DFT results

1. Nb5Te4 [I4/m]: r²SCAN width of the hyperbolic range of photon energy 0.00 eV, chroma C* 5, lightness L* 75, redness a* 0.00, yellowness b* 5, least plasma energy over polarisations 2.55 eV
2. BaYNi4P4 [P4/mmm]: r²SCAN volume 16.1 Å³/atom
3. thorium osmium carbide Th2OsC2 [I4/mmm, #139]: vdW-DF3-opt2 magnetic moment 0.00 μB/atom
4. Cr2Se2IBr [Ama2]: HSE06 calculated least direct gap 0.60 eV
5. TiPN3 [Amm2]: r²SCAN density 3.15 g/cm³, cohesive energy 5.46 eV/atom
6. Ba3GeO [R-3c, #167]: HSE06 calculated least direct gap 0.42 eV [measured: Ba3GeO (Pnma): optical gap 0.58 eV (at an unstated temperature, by diffuse reflectance, on a polycrystal)]
7. Nb12SnGe3 [Fm-3]: r²SCAN density 8.63 g/cm³, energy above competing phases 39 meV/atom, cohesive energy 6.06 eV/atom, states at Fermi level 1.35 per eV per atom
8. Bi2S2IBr [P2/c]: a calculation of effective masses (r²SCAN on HSE06+D3's structure, without spin-orbit coupling) mean hole mass 0.77 mₑ, density-of-states mass of the electrons 0.64 mₑ, electron mass in the lightest direction 0.08 mₑ, electron mass in the heaviest direction 2.48 mₑ, electrons' distance to the next band at their edge 0.05 eV, density-of-states mass of the holes 0.82 mₑ
9. MoC [R3m]: r²SCAN density 8.66 g/cm³, energy above competing phases 162 meV/atom, cohesive energy 6.62 eV/atom, states at Fermi level 0.55 per eV per atom [measured: MoC (phase not stated): density 9.15 g/cm³ (298 K)]
10. Cd2PI [I-42d]: a fit to the RPA's screening (on r²SCAN's bands) inverse range of the screening 1.15 Å⁻¹
11. intermetallic Ba3Pd2 [R3m, #160]: linear response in PBEsol electron-phonon coupling λ 0.14
12. CsRbSeO4 [P-3m1]: r²SCAN highest vibration at Γ, without the longitudinal shift 897 cm⁻¹, frequency of the strongest infrared line 845 cm⁻¹, share of the strongest infrared line in the strength of all 49 %, strength of the strongest infrared line 1019 km/mol per formula unit, strength per volume of all the infrared lines 13.38 km/mol per Å³
13. ZrCu2Be3 [Cmmm]: r²SCAN formation energy -0.21 eV/atom
14. scandium palladium germanide ScPd2Ge [Fm-3m, #225]: r²SCAN calculated band gap 0.00 eV
15. intermetallic LaCu2 [P6/mmm, #191]: r²SCAN density 7.14 g/cm³, energy above competing phases -35 meV/atom, cohesive energy 4.10 eV/atom, states at Fermi level 0.60 per eV per atom
16. Sr3Sc2O5Cl2 [I4/mmm, #139]: HSE06 calculated band gap 5.78 eV